r2SCAN meta-GGA gives triclinic HfNa2Si2O7 (P-1, triclinic) a shear modulus of 39 GPa and a Young's modulus of 97 GPa.
As measured, ZnCO3 (R-3c) has a volume of 9.39 Å³/atom (diffraction). r²SCAN+rVV10 gives smithsonite (ZnCO3) (R-3c) a volume of 9 Å^3/atom.